Calculated properties

With r²SCAN+rVV10, we obtain for Cs2NaTlAs2 (space group Ibam) a nearest-neighbour Tl–As distance of 2.80 angstrom, a nearest-neighbour Na–As distance of 3.03 angstrom and a nearest-neighbour Cs–As distance of 3.64 angstrom.
With r²SCAN shifted to the HSE06 gap, we obtain for Li$_{2}$YScPd$_{2}$Sn$_{2}$ (space group P$\bar{4}$m2) a refractive index n (λ → ∞) of 4.44, an ion-clamped dielectric constant of 19.7, a refractive index at 589 nm of 4.68, a long-wavelength birefringence of 0.014, a birefringence value (Δn) at λ = 589 nm of 0.017 and an optical absorption edge at 1 μm⁻¹ (direct transitions only) of 1.01 eV.
Calculations on MgPtIn5 (space group P4/mmm) with r²SCAN yield a nearest-neighbour Pt–In distance of 2.80 angstrom, a smallest indium–indium separation d$_{min}$ of 3.16 angstrom and a nearest-neighbour Mg–In distance of 3.21 angstrom.
With r²SCAN+U shifted to the HSE06 gap, we obtain for Ba$_{5}$Co$_{5}$O$_{14}$ (space group C2) a refractive index n (λ → ∞) of 2.30, an ion-clamped dielectric constant of 5.29, a refractive index at 589 nm of 2.51, a long-wavelength birefringence of 0.137, a birefringence value (Δn) at λ = 589 nm of 0.134 and an optical absorption edge at 1 μm⁻¹ (direct transitions only) of 2.62 eV.
With r²SCAN+rVV10, we obtain for Ca$_{2}$Sb (space group I4/mmm) a V/N of 31.2 Å³/atom. When Ca2Sb (I4mm) is measured, the volume is 30.04 Å³/atom (diffraction).
With r²SCAN, we obtain for Li$_{2}$Au$_{2}$GaGe (space group P$\bar{6}$m2) a PDOS(E$_{F}$) of gold 5d orbitals per eV per atom of Au of 0.084, a PDOS(E$_{F}$) of gallium 4s orbitals per eV per atom of Ga of 0.077, a PDOS(E$_{F}$) of gallium 4p orbitals per eV per atom of Ga of 0.51, a PDOS(E$_{F}$) of germanium 4s orbitals per eV per atom of Ge of 0.056 and a PDOS(E$_{F}$) of germanium 4p orbitals per eV per atom of Ge of 0.40.
With r²SCAN+U, we obtain for yttrium nickelate (space group R$\bar{3}$c) a plasma frequency ω$_{p}$ of 2.79 eV, a square root of the mean-square Fermi velocity of 5.31 ×10⁵ m/s, a resistivity–mean free path product (ρλ) of 35.1 ×10⁻¹⁶ Ω m², a plasma frequency along the direction where it is lowest of 2.73 eV, a plasma frequency along the direction where it is highest of 2.91 eV and a ρ$_{0λ}$ along the best axis of 34.6 ×10⁻¹⁶ Ω m².
Calculations on BiCu2O4 (space group Fddd) with HSE yield a calculated bandgap energy of 0.00 eV.
Calculations on La$_{3}$Ru$_{2}$Ga$_{4}$ (space group C2/m) with r²SCAN yield a number of 4s electrons per gallium atom in filled states of 1.1, a DOS-weighted average of E − E$_{F}$ over occupied Ga 4s states of -6.38 eV, a number of 4p electrons per gallium atom in filled states of 2.0 and a DOS-weighted average of E − E$_{F}$ over occupied Ga 4p states of -2.14 eV.
With r²SCAN+U, we obtain for GdCrIrO$_{6}$ (space group P$\bar{3}$1c) a magnitude of the Gd spin magnetic moment with spin-orbit coupling of 6.82 Bohr magnetons, a magnitude of the Cr spin magnetic moment with spin-orbit coupling of 2.22 Bohr magnetons, a magnitude of the Ir spin magnetic moment with spin-orbit coupling of 0.95 Bohr magnetons, a magnitude of the O spin magnetic moment with spin-orbit coupling of 0.18 Bohr magnetons and a net spin moment with SOC of 7.13 μB per formula unit.
With r²SCAN+rVV10 shifted to the HSE06 gap, we obtain for CdGa$_{2}$SnAs$_{4}$ (space group I$\bar{4}$2m) a calculated absorption onset relative to the band gap of 0.10 eV, an optical absorption edge at 10 μm⁻¹ (direct transitions only) of 2.00 eV, a direct absorption coefficient at 589 nm of 13 per μm and an ideal solar cell efficiency η (thickness L = 0.5 μm, direct absorption) of 18.8 %.
Calculations on YCrTiO$_{5}$ (space group Pbam) with r²SCAN+U yield a density of states effective mass for electrons of 2.7 m_0, a CB effective density of states at 300 K of 1.1e+20 cm^-3, a CB1–CB2 separation within the CBM spin channel of 0.04 eV, a hole mass of 11 m_0, a hole density-of-states effective mass of 8.7 m_0 and a hole effective density of states (Nv) at 300 K of 6.5e+20 cm^-3.
With HSE, we obtain for ZnF$_{3}$ (space group R$\bar{3}$c) a calculated bandgap E$_{g}$ for a single spin orientation of 9.07 eV.
Calculations on Re$_{3}$Se$_{4}$Cl (space group P$\bar{1}$) with r²SCAN with spin–orbit coupling yield a valence-band spin-splitting energy of 0.00 meV, a spin-splitting coefficient α$_{VB}$ of 0.00 eV Å, a spin splitting of the conduction band of 0.00 meV and a SOC-induced spin-splitting parameter α (conduction band) of 0.00 eV Å.
With r²SCAN, we obtain for BaPtCuZn (space group R3m) a N(E$_{F}$) of 0.40 per eV per atom.
With r²SCAN, we obtain for La$_{2}$SiP$_{4}$ (space group P2$_{1}$/m) a N(E$_{F}$) of 0.16 per eV per atom.